First-principles data

Ba2SrSi6 (space group R-3, no. 148) / PBEsol / bulk modulus: 58 GPa
m-lanthanum niobate / HSE06 / theoretical minimum direct band gap: 5.434 eV; vs measured: band gap 4.35 eV (monoclinic fergusonite, powder, UV-vis diffuse reflectance)
LiAgCu (space group P3m1, no. 156), with the lattice vectors of PdAgCu / LDA / electronic DOS in a window of about ±0.2 eV centered on the Fermi energy: 0.281 states/eV per atom / average vF: 10.26 10⁵ m/s
FrLaO2 (space group P63/mmc, no. 194) / r²SCAN+D3(BJ)-ATM / lowest Γ-point phonon frequency excluding acoustic modes (imaginary reported as negative): 32.08 cm^-1 / ⟨ε∞⟩: 4.055 / static refractive index n(0) averaged over directions: 2.014 / birefringence Δn (ne − no): -0.077
HgS (mercury sulfide) (space group Pmmn, no. 59) / PBEsol / volume per atom: 28.0 Å3/atom; vs measured: HgS (F-43m): volume 25.05 Å³/atom (diffraction)
TaRhCo (space group P63/mmc, no. 194), biaxially strained by -1.5% in the (0001) plane / PBEsol / electronic DOS in a window of about ±0.2 eV centered on the Fermi energy: 0.877 states/eV per atom / strain energy per atom: 11.25 meV atom⁻¹ / mean in-plane stress σ∥ (positive = tensile): -9.239 GPa
NaRbSeO4 (space group I-4, no. 82) / LDA (remark: doubtful: it includes the strain energy of another functional's geometry) / E_form: -1.53 eV atom⁻¹
InScAl3N5 (space group R3m, no. 160), uniaxial [0001] strain of +2.4%, laterally clamped / HSE06 / theoretical minimum direct band gap: 2.524 eV / strain energy per atom: 8.152 meV atom⁻¹ / axial stress under uniaxial loading (tensile positive): 8.833 GPa
Ti2RhPtGa2 (space group P-6m2, no. 187), biaxially strained by +0.8% in the (0001) plane / HSE06 / electronic DOS in a window of about ±0.2 eV centered on the Fermi energy: 0.355 states/eV per atom / strain energy per atom: 1.841 meV atom⁻¹ / mean in-plane stress σ∥ (positive = tensile): 2.886 GPa
In4LaY (space group F-43m, no. 216) / HSEsol / theoretical energy gap: 0.00 eV
BaYZn4 (space group Immm, no. 71), with the lattice vectors of CaYZn4 / r²SCAN+SOC / theoretical energy gap: 0.00 eV
SrCd2Ag3 (space group P6/mmm, no. 191) / MACE-MPA-0 (machine-learned potential) / E_form: -0.22 eV atom⁻¹
Ag10CoNi (space group I4/mmm) / r²SCAN (remark: without LO-TO splitting) / highest phonon wavenumber at q = 0 (without LO–TO splitting): 209 cm^-1
Zn2SnSe4 (space group I-4) / PBEsol / directionally averaged hole effective mass (harmonic mean): 0.209 m_0 / Hill shear modulus: 22.34 GPa / aggregate Young's modulus Y (VRH): 56.26 GPa / single-crystal elastic constant C11: 57.64 GPa / single-crystal elastic constant C12: 33.48 GPa
MgZrO3 (magnesium zirconate) (space group R3c, no. 161) / PET-OMAD-S (machine-learned potential) / direction-averaged lattice contribution to the thermal conductivity at 300 K: 10.24 W m-1 K-1 / basal-plane (⊥ c) lattice thermal conductivity at T = 300 K: 10.05 W m-1 K-1 / c-axis lattice thermal conductivity at 300 K: 10.61 W m-1 K-1 / average κL at 300 K (isotopically pure): 10.38 W m-1 K-1
CsRb3Mg4Bi4 (space group I4mm) / LDA (remark: doubtful: it includes the strain energy of another functional's geometry) / E_form: -0.54 eV atom⁻¹
TaNb3PN3 (space group Cm, no. 8) / LDA / volume per atom: 11.7 Å3/atom
Cs2Ag3H5 (space group C2/m, no. 12), with the lattice vectors of Cs2Na3H5 / r²SCAN / mean NN distance: 2.064 angstrom / mean radius of the first coordination shell around the silver site: 2.416 angstrom
beta1-Cu3Al, +2% uniaxial deformation along [001] / r²SCAN / lowest Γ-point phonon frequency excluding acoustic modes (imaginary reported as negative): 161.0 cm^-1
Mg3ZnS3Te (space group Pm, no. 6) / HSE06 / E_form: -1.29 eV atom⁻¹
CaAu2As2 (space group I4/mmm, no. 139) / rMGGAC (remark: doubtful: the run may have ended in a false, metastable or unconverged electronic or spin state) / theoretical energy gap: 0.00 eV
Cu2Al (space group I4/mmm, no. 139), with the lattice vectors of Au2Al / optB88-vdW (remark: without LO-TO splitting) / highest phonon wavenumber at q = 0 (without LO–TO splitting): 142 cm^-1
Y2ZnAl (space group Amm2) / r²SCAN / volume per atom: 24.2 Å3/atom
Ca2Rh3As (space group R-3m, no. 166) / PET-OMAD-S (machine-learned potential) / lowest Γ-point phonon frequency excluding acoustic modes (imaginary reported as negative): 97.94 cm^-1